{"compound": "Ti₂GeO₂", "space_group": "#194", "method": "r²SCAN", "maximum local magnetic moment [μ_B]": 0.47, "magnetisation μ0M [T]": 0.00, "magnitude of the spin polarization at the Fermi level [%]": 0.00, "E(lowest non-FM order) − E(FM) [meV per magnetic atom]": -28}
{"compound": "YReNSeF₂", "space_group": "#2", "method": "r2SCAN+rVV10", "enthalpy of formation [eV atom⁻¹]": -2.32}
{"compound": "Ti5BAs3", "space_group": "P63/mcm", "method": "r²SCAN", "volume per atom [Å^3/atom]": 14.2}
{"compound": "Ni2Pt3", "space_group": "I4/mmm", "method": "r²SCAN", "volume per atom [Å^3/atom]": 13.6}
{"compound": "Pr₂Cd₆O₈(O₂)", "space_group": "#14", "method": "r²SCAN", "remark": "4f levels left out", "computed smallest direct band-gap energy Eg,dir [eV]": 0.91}
{"compound": "Y₃Sc₄Zr₃Rh₆B₁₄", "space_group": "#191", "method": "r²SCAN", "enthalpy of formation [eV atom⁻¹]": -0.89}
{"compound": "Sr₃RuO₅", "space_group": "#54", "method": "r²SCAN", "remark": "the magnetic order is undecided", "magnetic moment per atom [μB/atom]": 0.22}
{"compound": "Sr4ScO5", "space_group": "I4/m", "method": "r²SCAN", "volume per atom [Å^3/atom]": 18.3}
{"compound": "Co3NiSi8", "space_group": "Pm-3m", "method": "r²SCAN", "magnetic moment per atom [μB/atom]": 0.00}
{"compound": "Au₂VSb", "space_group": "#2", "method": "r2SCAN+rVV10", "mass per unit volume [g/cm³]": 12.27, "formation energy ΔEcp relative to the most competing phases [meV per atom]": 72, "cohesive energy [eV atom⁻¹]": 3.91, "DOS(EF) [per eV per atom]": 0.25}
{"compound": "Ge5OSe4", "space_group": "P-3", "method": "r2SCAN+rVV10", "computed smallest direct band-gap energy Eg,dir [eV]": 0.38}
{"compound": "dicalcium silicide", "space_group": "#57", "method": "r²SCAN", "enthalpy of formation [eV atom⁻¹]": -0.48, "measured": "Ca2Si (Pnma): formation enthalpy -168 kJ/mol, or -0.5804 eV/atom (powder, 298 K, Knudsen effusion mass spectrometry and microbalance)"}
{"compound": "Mn₂RhIr", "space_group": "#65", "method": "r²SCAN", "G-modulus [GPa]": 124, "Young modulus [GPa]": 307}
{"compound": "KAl₃Si", "space_group": "#107", "method": "HSE06", "computed bandgap [eV]": 0.00}
{"compound": "AgGaSiO₅", "space_group": "#1", "method": "r²SCAN", "mass per unit volume [g/cm³]": 4.09, "cohesive energy [eV atom⁻¹]": 4.81}
{"compound": "Au2SnMoS6", "space_group": "P1", "method": "r2SCAN+rVV10", "computed bandgap [eV]": 0.61}